First-principles data

Crystal; Symmetry; Functional; V/N [Å3/atom]; experiment
Sc₃B₅Sb; No. 164; r2SCAN; 12.8; -
Ti2TaNbRe2Au2; Pmma; r2SCAN; 16.3; -
LuScPd; No. 98; r2SCAN; 21.3; -
KMn₂(PO₄)₃; No. 167; r²SCAN+U; 12.2; -
lead metaborate; No. 40; r2SCAN; 9.9; -
orthorhombic LaFeO3; Pnma; r2SCAN; 12.1; volume = 12.11 Å³/atom (diffraction)
Sr₂Be₂O₃Te; No. 174; HSE06; 19.1; -
TiNb₃C₄; No. 65; r2SCAN; 11.0; -
Th₂GeSe; No. 141; r²SCAN+rVV10; 27.1; -
MgNiPt₂; No. 139; r2SCAN; 14.2; -
Ca₁₅Eu(O₂)₁₆; No. 8; r2SCAN; 12.1; -
KTl3V2Sb2O12; Pm; r²SCAN+rVV10; 16.6; -